r2SCAN predicts that orthorhombic Y₂Si [Cmcm] has a formation energy of -0.62 eV/atom.

r2SCAN predicts that orthorhombic Ca₃AsN [Pnma] has a formation energy of -1.30 eV/atom.

r2SCAN gives cubic AuIn₂ [Fm3̄m] a formation energy of -0.31 eV/atom. Measurements on AuIn2 (Fm-3m) find a formation enthalpy of -18 kcal/mol (298.15 K).

r2SCAN gives AgCuGa2Se4 [I-4] a formation energy of -0.55 eV/atom.

r2SCAN predicts that Ti₂GaC MAX phase [P6₃/mmc] has a formation energy of -0.85 eV/atom.

r2SCAN gives orthorhombic HfPtZn₂ [Cmcm] a formation energy of -0.68 eV/atom.

r2SCAN+rVV10 gives hexagonal Cu₆InGe [P6̄m2] a formation energy of 0.01 eV/atom.

r2SCAN+rVV10 predicts that CaLaI5 [Cmcm] has a formation energy of -1.77 eV/atom.

r2SCAN gives hexagonal ThTiGe₃ [P6₃/mmc] a formation energy of -0.69 eV/atom.

r2SCAN gives Zr6NiGa2 [P-62m] a formation energy of -0.44 eV/atom.

r2SCAN predicts that hexagonal VB₂ has a formation energy of -0.78 eV/atom. In the lab, it shows a formation enthalpy of -212 kJ/mol, or -0.733 eV per atom (at 298 K, by solute-solvent drop calorimetry).

r2SCAN predicts that Pt2Mo-type VNi₂ [Immm] has a formation energy of -0.23 eV/atom.

r2SCAN predicts that Ti3AlC4 [Pm-3m] has a formation energy of -0.55 eV/atom.

r2SCAN predicts that orthorhombic Y₃TaO₇ [C222₁] has a formation energy of -3.71 eV/atom.

r2SCAN predicts that Hf4C3O [Cmmm] has a formation energy of -1.56 eV/atom.

r2SCAN gives cubic EuTiO₃ [Pm3̄m] a formation energy of -3.45 eV/atom.